Q: What does optB88-vdW give for trigonal MnFePtNi9 (space group No. 156) (remark: doubtful: it includes the strain energy of another functional's geometry)?
A: The E_form is -0.08 eV per atom.

In experiments on W0.5Mo0.5S2 (alloy, P63/mmc), the band gap is 1.4 eV (photoluminescence at ambient conditions).
Q: What does PBE+D3(BJ) give for trigonal ordered W0.5Mo0.5S2 (space group No. 164)?
A: The computed E_g is 0.79 eV.

Q: What does r2SCAN+D3(BJ) give for hexagonal GaB5N6 (space group No. 189) (-0.8% isotropic strain within the (11-20) plane)?
A: The cell volume per atom is 9.4 Å³/atom.

Q: What does DFT-PBEsol give for rhombohedral NiHgAl4 (space group No. 166) (-3% isotropic strain within the (0001) plane)?
A: The density of states within about 0.2 eV of the Fermi energy is 0.294 states/eV per atom, the elastic strain energy is 14.92 meV/atom and the mean in-plane normal stress in the tension-positive convention is -4.723 GPa.

Q: What does DFT-PBE give for monoclinic NaCrTeS4 (space group No. 10) (uniaxial [010] strain of -4.5%, laterally clamped)?
A: The largest atomic spin magnetic moment is 2.823 Bohr magnetons, the elastic strain energy is 16.13 meV/atom and the stress along the uniaxial loading direction (positive for tension) is -4.892 GPa.

Task: estimate the DFT-PBEsol result for Fe3Co3PtNi5 (space group Pm) (+2.4% uniaxial strain along [001], other dimensions held).
Answer: mean distance to the closest neighbouring atom 2.455 angstrom, minimum first-shell distance around Co 2.397 angstrom and maximum first-shell Co–neighbour separation r_max 2.714 angstrom

Q: What does GW (G0W0 from PBE) give for SrCaO2 (space group P4/mmm)?
A: The computed E_g is 5.35 eV.

Measurements on Al2O3 (R-3c) find a volume of 8.50 Å³/atom (diffraction).
Q: What does DFT-PBEsol give for rhombohedral aluminium oxide (space group No. 148)?
A: The cell volume per atom is 9.1 Å³/atom.

Q: What does DFT-PBEsol give for rhombohedral TiTaC2 (space group No. 166)?
A: The cell volume per atom is 10.5 Å³/atom.

Task: estimate the DFT-PBEsol result for monoclinic GaAlO3 (space group No. 4) (-0.75% axial strain in the [100] direction).
Answer: elastic strain energy 0.264 meV/atom and stress along the uniaxial loading direction (positive for tension) -0.626 GPa

Q: What does DFT (r2SCAN) give for monoclinic TaPt3Se8 (space group No. 10) (+1.2% isotropic strain within the (100) plane) (remark: doubtful: the average over energy may be far from the value at the Fermi level itself, and can even change the other way)?
A: The density of states within about 0.4 eV of the Fermi energy is 0.342 states/eV per atom.

Q: What does GFN1-xTB (tight binding) give for Ge3Si7 (space group Imm2)?
A: The electron band mass is 0.32 m0.

Task: estimate the optB88-vdW result for AgBiO2 (space group R-3m).
Answer: elastic constant C33 180.5 GPa, elastic constant C44 12.58 GPa and Poisson's ratio (Hill) 0.380

Task: estimate the PW91 result for a sheet of Sb2SeTe2 (under an in-plane biaxial strain of +4.8%) (remark: without LO-TO splitting).
Answer: ω_max(Γ) 162 cm⁻¹

Measurements on SiO2 (P42/mnm) find an optical gap of 8.75 eV (single crystal, 290 K, optical absorption threshold).
Task: estimate the WC result for high quartz (silicon dioxide).
Answer: computed minimum direct energy gap 6.169 eV

Q: What does DFT-PBEsol give for spinel disodium tungstate (+0.8% isotropic strain within the (001) plane)?
A: The electron band mass is 0.54 m0.

Q: What does DFT-PBEsol give for BaPbZr2O6 (space group P4/mmm) (+1.6% uniaxial strain along [001], other dimensions held) (remark: doubtful)?
A: The electron band mass is 0.89 m0.

Task: estimate the DFT-PBEsol result for NiZn5O6 (space group P3m1) (-1% biaxial strain in the (0001) plane).
Answer: cell volume per atom 11.6 Å³/atom

Task: estimate the PW91 result for monoclinic ordered Si0.5Ge0.5O2 (space group No. 4) (+3% isotropic strain within the (001) plane).
Answer: computed E_g 4.09 eV

Q: What does revPBE give for MgZnF4 (space group Cmmm) (-2.25% biaxial strain in the (001) plane)?
A: The elastic strain energy is 5.779 meV/atom and the mean in-plane normal stress in the tension-positive convention is -3.311 GPa.

Q: What does DFT-PBEsol give for orthorhombic LISe (space group No. 33)?
A: The cell volume per atom is 25.9 Å³/atom.

Task: estimate the HSE06@PBE result for trigonal Cd6Te5Se (space group No. 157) ((0001) biaxial strain, ε_∥ = +2.4%, ε_⊥ = 0).
Answer: computed E_g 1.10 eV

Task: estimate the DFT (r2SCAN) result for hexagonal La3TiO6 (space group No. 189).
Answer: E_form -3.41 eV per atom

Q: What does DFT (LDA) give for tetragonal CdSc2S4 (space group No. 82)?
A: The mass density is 3.200 g/cm³, the mean distance to the closest neighbouring atom is 2.426 angstrom, the unit-cell edge length a is 5.544 angstrom, the c is 11.16 angstrom and the mean distance d_avg of the 4 nearest atoms from the Sc site is 2.414 angstrom.

When Ga2O3 (R-3c) is measured, the band gap is 5.1 eV (α, corundum).
Q: What does HSE06+D3(BJ) give for alpha-gallia (space group No. 167)?
A: The computed E_g is 4.12 eV.

Task: estimate the DFT (r2SCAN) result for orthorhombic Hf3Ti2NbN6 (space group No. 38) (remark: doubtful: it includes the strain energy of another functional's geometry).
Answer: E_form -1.85 eV per atom

Q: What does DFT (r2SCAN) give for a sheet of CoPd5Br2 (cell parameters taken from CoPd5I2)?
A: The computed E_g is 0.00 eV.

Experiment gives unstrained Zr0.5Ti0.5O2 (alloy, Pbcn) a band gap of 3.65 eV (diffuse reflectance at room temperature).
Task: estimate the hybrid DFT (HSE06) result for tetragonal ordered Zr0.5Ti0.5O2 (space group No. 119) ((001) biaxial strain, ε_∥ = +2%, ε_⊥ = 0).
Answer: computed minimum direct energy gap 3.994 eV

Q: What does DFT-PBE give for orthorhombic AuBiCr2O6 (space group No. 25) (remark: doubtful: it includes the strain energy of another functional's geometry)?
A: The E_form is -1.21 eV per atom.

Task: estimate the DFT (r2SCAN) result for HfPbCSn (space group P3m1) (on the lattice of GePbCSn).
Answer: density of states within about 0.2 eV of the Fermi energy 0.561 states/eV per atom

Experiment gives SnO (P4/nmm) at ambient pressure a volume of 17.46 Å³/atom (diffraction).
Task: estimate the DFT (LDA) result for SnO (space group Pmn21) (at 3 GPa).
Answer: cell volume per atom 15.8 Å³/atom

Task: estimate the Tersoff (force field) result for monoclinic ordered Ge0.9375Si0.0625 (space group No. 6) (-4.5% axial strain in the [010] direction).
Answer: cell volume per atom 21.9 Å³/atom